Q: What does DFT-PBEsol give for PtB (platinum monoboride) (P-3m1)?
A: The magnetic moment is 0.00 μB per atom.

Task: estimate the G0W0 with spin-orbit coupling result for anti-K2NiF4-type Ca4OSb2.
Answer: theoretical band gap 1.96 eV

Task: estimate the DFT (r2SCAN) result for Au2Pd (I4/mmm).
Answer: density 16.58 g/cm³, energy above competing phases 16 meV/atom and states at Fermi level 0.39 per eV per atom

Q: What does DFT (r2SCAN) give for Cl2O5Sc2Sr3 (I4/mmm)?
A: The density is 4.19 g/cm³, the energy above competing phases is -2 meV/atom and the cohesive energy is 5.89 eV/atom.

Task: estimate the DFT (LDA) result for AlKS4Si (I-4).
Answer: volume 23.1 Å³ per atom

Task: estimate the DFT-PBEsol result for half-Heusler MgCuSb (F-43m).
Answer: magnetic moment 0.00 μB per atom

Q: What does DFT (LDA) give for Au2CaGe2 (P4/nmm)?
A: The volume is 19.6 Å³ per atom.
When Au2CaGe2 (I4/mmm) is measured, the volume is 20.08 Å³/atom (diffraction).

Q: What does the Bethe-Salpeter equation (on r2SCAN's bands, from G0W0's gap) give for HfK2Se3 (C2/m) (gap: G0W0)?
A: The theoretical photon energy of the first bright exciton (counted from G0W0's gap) is 3.13 eV.

Task: estimate the PBEsol+U result for BaCuF4 (Cmc2_1) (remark: without LO-TO splitting).
Answer: highest zone-center phonon 531 cm⁻¹

Q: What does r2SCAN+D4 give for W2Mo3Se2S8 (P3m1)?
A: The magnetic moment is 0.00 μB per atom.

Task: estimate the r2SCAN+rVV10 result for AsN3O4Y2 (C2).
Answer: formation energy -2.09 eV per atom

Q: What does phonons alone in r2SCAN, at 300 K give for AsSi7 (P-43m)?
A: The mean free path of electrons at 300 K in r2SCAN is 7.3 nm.

Task: estimate the r2SCAN+rVV10 result for Sr3BiN (Pm-3m) (temperature: 300).
Answer: lattice thermal conductivity in its best direction at 300 K by the Boltzmann equation in r2SCAN 3.08 W/(m K), mean lattice thermal conductivity with one isotope of each element at 300 K by the Boltzmann equation in r2SCAN 3.09 W/(m K), share of the heat-carrying phonons' scattering that is by four-phonon collisions at 300 K by the Boltzmann equation in r2SCAN 15 % and free path beyond which half of the heat is carried at 300 K by the Boltzmann equation in r2SCAN 7.3 nm

Task: estimate the DFT (r2SCAN) result for AgCu4Ti (F-43m).
Answer: formation energy -0.03 eV per atom

Q: What does DFT (r2SCAN) give for BaLiPt (P-6m2)?
A: The formation energy is -0.57 eV per atom.

Task: estimate the r2SCAN+rVV10 result for Cs2Sn2O3 (I4/mmm) (no spin).
Answer: density 5.13 g/cm³ and cohesive energy 4.04 eV/atom
In experiments on Cs2Sn2O3 (orthorhombic, Pnma), the density is 4.84 g/cm³.